| Formula | Space group | Case | Method | Remark | Calculated energy band gap [eV] | experimental value |
|---|---|---|---|---|---|---|
| NbTl2CsSe4 | I-42m | - | HSE06 | - | 2.7 | - |
| ZnWO4 | Fd-3m | - | HSE06 | - | 6.3 | - |
| ReMn2MgO6 | R3 | - | r2SCAN+U | - | 0.3 | - |
| AcSbSiO6 | P312 | - | HSE06 | - | 5.5 | - |
| Ni3Si2P2 | C2/m | - | PBE | - | 0.0 | - |
| LiSiBO4 | I-4 | - | DD-r2SCANH | - | 11.0 | - |
| Rb3Sb7 | P63mc | - | HSE06 | - | 1.9 | - |
| CuAlPN3 | Cc | - | r2SCANh | - | 3.2 | - |
| AlMgPr | P-62m | - | PBE | 4f levels left out | 0.0 | - |
| AgP2O6 | P2_1/c | - | r2SCAN | - | 1.0 | - |
| AgInGeS4 | I-4 | - | r2SCANh | - | 2.6 | - |
| ZnSr2PN | P6_3/mmc | - | HSE06 | - | 1.7 | - |
| CrAl2Cu2Se5 | C2 | - | r2SCAN+rVV10 | - | 0.0 | - |
| ThLaI6 | I4/m | - | r2SCAN+rVV10 | - | 0.3 | - |
| InCsBr2 | Pmc2_1 | - | HSE06 | - | 3.4 | - |
| SnSc2Rb2Se5 | P2_1/m | - | HSE06 | - | 1.7 | - |
| CrAsTe3 | P21/m | - | r2SCAN+rVV10 | - | 0.5 | - |
| TlAsTeO6 | Imma | - | HSE06 | - | 2.2 | - |
| In3TlNa2 | R-3m | - | r2SCAN | - | 0.0 | - |
| PdNa4Se2S | Immm | - | HSE06 | - | 1.0 | - |
| Mn2CrLi4P3 | C2/m | - | r2SCAN | - | 0.5 | - |
| Ag5Mg7La6 | P-62m | - | r2SCAN | - | 0.0 | - |
| Ti2Ta5Ga3C4 | R-3m | - | r2SCAN | - | 0.0 | - |
| beta-yttrium disilicate | - | - | r2SCAN | - | 5.5 | - |
| Al5Lu3C6 | P3m1 | - | r2SCAN+D3 | - | 0.0 | - |
| Tl4RbCl5 | P2_1 | - | r2SCAN | - | 2.5 | - |
| PaTlOS2 | P4/nmm | - | HSE06 | - | 0.2 | - |
| AgK2AsSe4 | Fddd | - | r2SCAN+rVV10 | - | 0.9 | - |
| MgS2 | P-42_1m | - | HSEsol | - | 2.8 | - |
| TaAgCl6 | R3 | - | r2SCAN+rVV10 | - | 2.3 | - |
| LiBO2 | I-42d | - | an optimally tuned hybrid | - | 11.1 | LiBO2 (P21/c): optical gap = 7.56 eV (vacuum-UV transmission cutoff) |
| trigonal magnesium arsenide | - | start: r²SCAN | GW (G₀W₀@r2SCAN) | - | 2.0 | Mg3As2 (cubic, Ia-3): band gap = 2.6 eV |